DFT results

DFT-PBEsol gives In4GeSb2S in I-42m a Voigt–Reuss–Hill shear modulus of 20.20 GPa, an E_Hill of 52.74 GPa, an elastic constant C11 of 62.45 GPa, an elastic constant C12 of 37.08 GPa, an elastic constant C13 of 36.09 GPa and an elastic constant C33 of 63.40 GPa.
DFT-HSE06 gives tetragonal In4PAs2Sb in P-4m2 a theoretical bandgap energy of 0.34 eV.
DFT-HSE06 predicts that monoclinic Ti2TaCu3 in P2/m has a density of states within about 0.2 eV of the Fermi energy of 0.571 states/eV per atom.
MACE-MPA-0 (machine-learned potential) gives monoclinic molybdenum diarsenide (MoAs2) in C2/m (+3% uniaxial strain along [001]) (remark: without LO-TO splitting) a top zone-centre optical mode of 250 cm⁻¹.
r2SCAN+SOC gives orthorhombic Ca2RhAgGa in Imm2 (on the lattice of Ca2RhCuGa) a density of states within about 0.2 eV of the Fermi energy of 0.431 states/eV per atom.
DFT-r2SCAN predicts that monoclinic SbTe5 in P2/m (+3% biaxial strain in the (001) plane) has an a of 6.017 angstrom, a lattice constant b of 4.409 angstrom, a c lattice constant of 7.706 angstrom, a density ρ of 6.184 g cm⁻³, a mean nearest-neighbour distance of 2.995 angstrom and a distance from antimony to the closest atom in its first coordination shell of 3.079 angstrom.
SevenNet-0 (machine-learned potential) predicts that rhombohedral Sn5Ge3Si2 in R3m (remark: without LO-TO splitting) has a top zone-centre optical mode of 319 cm⁻¹.
DFT-r2SCAN gives SiO2 in I-42d (+1% uniaxial strain along [110]) a volume of 15.1 Å³ per atom. In the lab, unstrained SiO2 (P3221) shows a volume of 12.57 Å³/atom (diffraction).
DFT-r2SCAN gives Sn2PbGe3Te6 in P1 a formation energy from the elements of -0.17 eV/atom.
RPA@r2SCAN gives tetragonal Zr2Co in I4/mcm a formation energy from the elements of -0.21 eV/atom. In experiments on it, the formation enthalpy is -79.3 kJ/mol (by direct synthesis calorimetry).
DFT-PBEsol gives tetragonal MgLi2SnTe4 in I-4 (at 2 GPa) a softest optical mode frequency at q = 0 (negative if unstable) of 25.79 cm⁻¹.
PET-OMat-S (machine-learned potential) gives monoclinic TaCrCoPt in P2/m a maximum phonon frequency at Γ (simulation cell) of 262.4 cm⁻¹.
DFT (LDA) gives orthorhombic Pb4SiGe3 in Pmm2 (remark: doubtful: it includes the strain energy of another functional's geometry) a formation energy from the elements of 0.27 eV/atom.
DFT-PBEsol gives rhombohedral YBiO3 in R-3 (remark: without LO-TO splitting) a top zone-centre optical mode of 546 cm⁻¹.
DFT-r2SCAN gives Ni2CuAl in I4/mmm (-1% biaxial strain in the (001) plane) a volume of 11.2 Å³ per atom.
DFT-PBEsol predicts that SiGe in Cm (at 3 GPa) has a volume of 20.6 Å³ per atom.